| Formula | Space group | Case | Method | Remark | Result | experiment |
|---|---|---|---|---|---|---|
| MgCoGeO₄ | Imma | +0.5% biaxial strain in the (010) plane | PBEsol | - | magnetic moment per atom 0.00 μB/atom | - |
| cubic lithium bismuthide | - | +1.2% biaxial strain in the (001) plane | PBEsol | - | average electron effective mass 0.36 m0 | - |
| copper indium scandium oxide (Cu₂InScO₄) | P2/m | - | PBE+U | - | calculated minimum direct band gap 1.601 eV | - |
| cadmium zinc tin oxide (CdZnSnO₄) | Imma | - | PBE+D3(BJ) | - | average electron effective mass 0.18 m0 | - |
| BaZrO₃ (BZO) | P6₃/mmc | - | PBE | - | mass per unit volume 5.264 g/cm³; mean NN distance 2.294 Å; unit cell dimension a 6.004 Å; c-axis length 5.589 Å; ⟨d⟩ from the O site to its 2 NNs 2.116 Å | BaZrO3 (Pm-3m): density = 6.26 g/cm³ (pycnometry) |
| ZrO₂ (zirconium oxide) | Pbcn | - | rigid-ion Morse (force field) | - | volume per atom 12.6 Å³/atom | ZrO2 (P21/c): volume = 11.70 Å³/atom (diffraction) |
| strontium zirconium titanium oxide (Sr₃ZrTi₂O₉) | P4/mmm | -1.5% biaxial strain in the (001) plane | PBE | - | strain along the (001) plane normal 0.859 % | - |
| La2Co3 | Cmce | +1% uniaxial strain along [100] | r²SCAN | - | electronic density of states near the Fermi level (within about 0.2 eV) 0.870 states/eV per atom; electron spin polarization in an energy window around E_F -24.54 %; largest on-site spin moment 1.610 μ_B | unstrained La2Co3 (Cmce): ordered moment = 0.35 μB (powder, for Co, neutron diffraction) |
| cubic CsSnBr3 | Pm-3m | -1% uniaxial strain along [110] | HSE06@PBE | - | calculated minimum direct band gap 1.211 eV | - |
| potassium lanthanum niobium oxide (KLaNb₂O₆) | P4/mmm | - | vdW-DF-cx | doubtful: it includes the strain energy of another functional's geometry | E_f -3.09 eV per atom | - |
| intermetallic TiTaCo₃Al₃ | Pmm2 | at 4.5 GPa | PBEsol | - | longest Ta bond length in the first coordination shell 2.762 Å; volumetric strain -2.442 % | - |
| BiSbTe₃ | Cc | - | PET-MAD-S 1.6 (machine-learned potential) | - | E_f -0.11 eV per atom | - |
| 2H-niobium diselenide | P6₃/mmc | - | PBE+D3(BJ) | - | electronic density of states near the Fermi level (within about 0.2 eV) 0.858 states/eV per atom | - |
| W2MoVS8 | Pmm2 | +1.5% biaxial strain in the (010) plane | GFN1-xTB (tight binding) | - | volume per atom 17.1 Å³/atom | - |
| gallium indium nitride (Ga₅In₃N₈) | P3m1 | - | r2SCAN+SOC | - | E_f -0.37 eV per atom | - |
| MgZnO2 | R3m | +2.4% biaxial strain in the (0001) plane | PBEsol | - | elastic strain energy 10.48 meV/atom; ⟨σ_∥⟩ (tension positive) 5.784 GPa | - |